As measured, SrTiO3 (Pm-3m) has a volume of 11.91 Å³/atom (diffraction). Calculations on SrTiO3 in P4/mbm, No. 127 with DFT (PBEsol) yield a volume of 12 Å³/atom.